Task: estimate the DFT (r2SCAN) result for Ti2Cu3 (P4/nmm) (+2.4% biaxial strain in the (001) plane).
Answer: magnetic moment 0.07 μ_B/atom

Task: estimate the MACE-MPA-0 (machine-learned potential) result for scheelite-type LuVO4 (I41/a) (-2.4% biaxial strain in the (110) plane).
Answer: cell volume per atom 11.4 Å³/atom
When unstrained LuVO4 (I41/amd) is measured, the volume is 12.80 Å³/atom (298 K, diffraction).

Task: estimate the DFT (PBEsol) result for In4Ga2P5As (P3m1).
Answer: cell volume per atom 24.1 Å³/atom

Q: What does DFT (r2SCAN) give for La2CoPtC (P4/mmm)?
A: The formation enthalpy is -0.58 eV/atom.

Q: What does DFT (LDA) give for Ta6PdGa (Pm-3)?
A: The theoretical band gap is 0.00 eV.

Q: What does PBEsol+DMFT give for Ba3ScMn2O9 (P-3m1) (remark: doubtful: the run may have ended in a false, metastable or unconverged electronic or spin state)?
A: The largest screened d-shell local moment in the paramagnetic phase is 2.289 Bohr magnetons and the highest instantaneous on-site magnetic moment of the d electrons is 2.732 Bohr magnetons.

Task: estimate the DFT (PBEsol) result for La2CoPt3Ge4 (P-4m2) (ferromagnetic (001) planes stacked antiferromagnetically).
Answer: unit-cell edge length a 4.283 Å, lattice parameter c 10.12 Å, ρ 10.84 g/cm³ and average nearest-neighbour interatomic distance 2.646 Å

Task: estimate the hybrid DFT (HSE06) result for LuCuCoP2 (I-4m2).
Answer: theoretical band gap 0.00 eV

Task: estimate the EAM (force field) result for Pt5Ni4Co (P4/mmm) (shear strain of +5.4% between the [110] and [001] directions).
Answer: strain energy Es 10.29 meV per atom and shear stress 4.838 GPa

Q: What does optPBE-vdW give for TiGeO4 (Cm) (remark: doubtful)?
A: The electron band mass is 5.93 m0.

Q: What does DFT (r2SCAN) give for WN (P6_3mc) (+1.6% isotropic strain within the (0001) plane)?
A: The density of states N(E) averaged over approximately EF ± 0.4 eV is 0.344 states/eV per atom and the mean in-plane stress σ∥ (positive = tensile) is 9.642 GPa.

Q: What does MS2 give for corundum-type Mg4Ta2O9 (+3% isotropic strain within the (11-20) plane)?
A: The mh* (harmonic average over directions) is 1.191 m0.

Q: What does DFT (LDA) give for VS (Pnma) (-1.6% uniaxial strain along [100])?
A: The density of states N(E) averaged over approximately EF ± 0.2 eV is 0.925 states/eV per atom.

Q: What does MACE-MPA-0 (machine-learned potential) give for Ni2PdIn2 (P3m1)?
A: The compression modulus is 102 GPa.

Q: What does DFT (r2SCAN) give for NbIrCo2 (Amm2)?
A: The distance from cobalt to the furthest atom in its first coordination sphere is 2.824 Å.

Q: What does rVV10 give for Sc2SeTe2 (R-3m)?
A: The ρ is 5.022 g/cm³, the average nearest-neighbour interatomic distance is 2.857 Å, the unit-cell edge length a is 4.033 Å, the lattice parameter c is 29.86 Å and the mean distance between the scandium site and the 6 closest atoms is 2.870 Å.